Computed values

PET-OMat-S (machine-learned potential) gives IrMo2Ni in P4/mmm a polycrystalline shear modulus in the Voigt-Reuss-Hill approximation of 119.7 GPa, a modulus of elasticity (Hill average) of 312.4 GPa, a C11 of 344.5 GPa, a C12 of 247.6 GPa, a C13 of 207.3 GPa and a C33 of 387.8 GPa. DFT-r2SCAN predicts that ZnHfPtPd in F-43m has a ρ_calc of 14.04 g/cm3, a ⟨dNN⟩ of 2.756 Å, a lattice parameter a of 6.365 Å and an average nearest-neighbor distance at the 8-coordinate Zn site of 2.756 Å. DFT-HSE06 predicts that Cd3Hg2Te5 in R3m has an effective mass of electrons of 0.05 mₑ. r2SCAN+rVV10 predicts that GeSeTe in C2/m has a DOS within ~0.2 eV of EF of 0.332 states/eV per atom. DFT-PBEsol gives Be4HgS5 in R3m (remark: without LO-TO splitting) a highest-frequency Γ mode without LO–TO splitting of 649 cm^-1. Stillinger-Weber (force field) predicts that HgCd4SeTe4 in R3m (+0.75% biaxial strain in the (0001) plane) has a lowest q = 0 optical phonon frequency ν_opt (minus sign if imaginary) of 28.28 cm^-1. DFT-r2SCAN predicts that Hf2O6Ti in P-31m (remark: doubtful: two programs disagree under PBEsol) has a static relative permittivity of 218.2. LMBJ gives ordered MgTe0.2Se0.8 in Immm a computed band-gap energy of 1.70 eV. vdW-DF2 gives K2AuF in R-3m an elastic-constant Debye temperature TD of 157.9 K. optPBE-vdW predicts that CaClNaS in R3m has an effective mass of electrons of 0.39 mₑ. DFT-r2SCAN gives B4TaV in Immm an electron-phonon coupling parameter of 0.546 and an average distance an electron travels between collisions at 300 K of 5.727 nm. PET-MAD-S 1.6 (machine-learned potential) predicts that SiTi in Cmcm has a maximum zone-centre phonon frequency ω_max of the modelled cell of 449.5 cm^-1. DFT (LDA) gives AuPtTi2 in Cmmm (remark: doubtful: it includes the strain energy of another functional's geometry) a formation enthalpy of -0.66 eV atom⁻¹. DFT-PBEsol predicts that AgSb in P2_1/m has a volume per atom of 21.5 A^3/atom. HISS gives InGaAsP in R3m a volume per atom of 24.1 A^3/atom. DFT-r2SCAN predicts that CuPd2Sn4 in R-3m (+0.8% (10-10) biaxial strain) has a volume per atom of 20.9 A^3/atom. DFT-PBEsol gives Hf3TaP4 in P3m1 a C33 of 281.1 GPa, a C44 of 151.7 GPa, a polycrystalline Poisson's ratio ν (Hill average) of 0.255, a polycrystalline longitudinal sound velocity of 5.364 km s⁻¹, a polycrystalline shear wave velocity of 3.075 km s⁻¹ and an elastic-constant Debye temperature TD of 395.1 K. DFT-HSE06 predicts that Al5NiSc3 in P-62m (at the lattice parameters of La3NiAl5) has a computed band-gap energy of 0.00 eV. DFT-r2SCAN predicts that N3VW2 in P-62c has a bulk modulus of 389 GPa. DFT-r2SCAN predicts that NbMoGe4 in C2/m has a volume per atom of 15.6 A^3/atom. DFT-r2SCAN predicts that ordered Y2Se0.5S2.5 in Cm has a static relative permittivity of 15.0. DFT-PBEsol gives ordered CuScSe0.5S0.5Te in C2 a bulk modulus of 63 GPa. DFT-PBEsol predicts that CuMn2Y in R3m (remark: doubtful: the run may have ended in a false, metastable or unconverged electronic or spin state) has a DOS within ~0.2 eV of EF of 0.503 states/eV per atom. As measured, unstrained F3KMg (Pm-3m) has a highest zone-centre phonon of 456.7 cm⁻¹ (single crystal, infrared reflectivity at room temperature). DFT-PBEsol gives perovskite F3KMg in Pm-3m (shear strain of +1.12% between the [001] and [110] directions) (remark: without LO-TO splitting) a highest-frequency Γ mode without LO–TO splitting of 470 cm^-1.